Task: estimate the PET-MAD-S 1.6 (machine-learned potential) result for tetragonal Sc<sub>4</sub>ZrN<sub>5</sub> (space group I4/m) (-0.5% equibiaxial strain in (100)).
Answer: volume 11.4 Å³ per atom

Task: estimate the Stillinger-Weber (force field) result for monoclinic ZnCdHg<sub>3</sub>S<sub>2</sub>Te<sub>3</sub> (space group Pm) (+0.5% equibiaxial strain in (001)).
Answer: volume 28.8 Å³ per atom

Task: estimate the SevenNet-l3i5 (machine-learned potential) result for orthorhombic Li<sub>3</sub>NpO<sub>4</sub> (space group Fmmm).
Answer: volume 10.6 Å³ per atom

Q: What does rVV10 give for triclinic C<sub>19</sub>H<sub>15</sub>NO<sub>6</sub>S<sub>4</sub> (space group P-1)?
A: The volume is 10.8 Å³ per atom.
In the lab, it shows a volume of 11.40 Å³/atom (300 K, diffraction).

Task: estimate the EAM (force field) result for tetragonal Ti<sub>4</sub>AgAl<sub>5</sub> (space group P4/mmm).
Answer: volume 17.4 Å³ per atom

Q: What does PET-MAD-S 1.6 (machine-learned potential) give for 4H-Ge (space group P63/mmc) (+2% uniaxial strain along [0001])?
A: The volume is 23.3 Å³ per atom.
In experiments on unstrained Ge (Fd-3m), the volume is 22.63 Å³/atom (diffraction).

Task: estimate the PBEsol result for monoclinic Na<sub>4</sub>MgSi<sub>2</sub>Se<sub>6</sub> (space group C2) (-2% axial strain in the [100] direction).
Answer: volume 23.0 Å³ per atom

Q: What does r²SCAN give for Sc2Ti2BiSb (space group I4mm)?
A: The volume is 21.6 Å³ per atom.

Task: estimate the HSE06+D3 result for rhombohedral In<sub>2</sub>S<sub>2</sub>Se (space group R-3m).
Answer: volume 23.6 Å³ per atom

Q: What does SCAN give for tetragonal W<sub>2</sub>RuCo (space group P4/mmm)?
A: The volume is 13.6 Å³ per atom.

Q: What does PBEsol give for orthorhombic SrMgSn<sub>2</sub>Se<sub>4</sub> (space group Cmmm)?
A: The volume is 25.6 Å³ per atom.

Q: What does PBEsol give for cubic NbSTe (space group F-43m)?
A: The volume is 23.9 Å³ per atom.

Task: estimate the GFN1-xTB (tight binding) result for monoclinic WMoSSe<sub>3</sub> (space group Pm) (-0.8% axial strain in the [010] direction) (remark: doubtful: it relaxed to a cell whose proportions differ from the given one's by over 8%).
Answer: volume 18.6 Å³ per atom

Q: What does vdW-DF3-opt1 give for tetragonal InSn<sub>2</sub> (space group I4/mmm)?
A: The volume is 27.1 Å³ per atom.

Q: What does rigid-ion Morse (force field) give for Li2Si3O7 (space group Pbcm) (+1.6% uniaxial strain along [100])?
A: The volume is 12.3 Å³ per atom.
In experiments on unstrained Li2Si3O7 (Pbcm), the volume is 11.95 Å³/atom (298 K, diffraction).

Q: What does r2SCAN+rVV10 give for ZrSnTeS2Se (space group Cm)?
A: The volume is 26.9 Å³ per atom.

Q: What does PET-OMat-S (machine-learned potential) give for D022 Pd<sub>3</sub>In?
A: The volume is 16.4 Å³ per atom.

Task: estimate the SevenNet-0 (machine-learned potential) result for rhombohedral RuCoO<sub>3</sub> (space group R-3).
Answer: volume 10.7 Å³ per atom

Task: estimate the PBEsol result for rhombohedral GaAl<sub>6</sub>Sb<sub>4</sub>As<sub>3</sub> (space group R3m) (+1.5% equibiaxial strain in (0001)).
Answer: volume 27.0 Å³ per atom

Task: estimate the PET-MAD-S 1.6 (machine-learned potential) result for Y2Ni2CGe2 (space group C2/m) (at 16 GPa).
Answer: volume 14.4 Å³ per atom

Task: estimate the r²SCAN result for tetragonal W<sub>2</sub>CoNiAl<sub>4</sub> (space group P4/mmm).
Answer: volume 13.4 Å³ per atom

Q: What does PBEsol give for B11 TiAu (space group P4/nmm)?
A: The volume is 16.4 Å³ per atom.
As measured, TiAu (Pm-3m) has a volume of 17.23 Å³/atom (diffraction).

Q: What does PET-OMat-S (machine-learned potential) give for monoclinic RhAu<sub>5</sub> (space group C2/m)?
A: The volume is 17.3 Å³ per atom.

Task: estimate the r²SCAN result for PbPtO4 (space group I41md).
Answer: volume 12.5 Å³ per atom

Q: What does PBEsol give for trigonal Na<sub>2</sub>SrSe<sub>2</sub> (space group P-3m1)?
A: The volume is 27.3 Å³ per atom.

Task: estimate the PBEsol result for orthorhombic Fe<sub>5</sub>In (space group Cmmm).
Answer: volume 12.5 Å³ per atom

Task: estimate the rev-vdW-DF2 result for orthorhombic ZrS<sub>5</sub> (space group Cmcm).
Answer: volume 22.1 Å³ per atom

Task: estimate the r²SCAN result for SrTl2Se2O8 (space group R-3m).
Answer: volume 16.4 Å³ per atom

Task: estimate the PBEsol result for monoclinic In<sub>3</sub>Al<sub>2</sub>P<sub>2</sub>N<sub>2</sub>As (space group Pm) (+2% axial strain in the [001] direction).
Answer: volume 19.5 Å³ per atom

Task: estimate the PBEsol result for PtPd6Cu (space group P4/mmm).
Answer: volume 14.3 Å³ per atom

Task: estimate the r2SCAN+rVV10 result for monoclinic C<sub>6</sub>Cl<sub>4</sub>O<sub>6</sub>Ru<sub>2</sub> (space group C2/m) (at 2 GPa).
Answer: volume 16.1 Å³ per atom

Task: estimate the PBEsol result for orthorhombic K<sub>2</sub>SiAsP (space group Ima2) (-1.6% axial strain in the [001] direction).
Answer: volume 27.6 Å³ per atom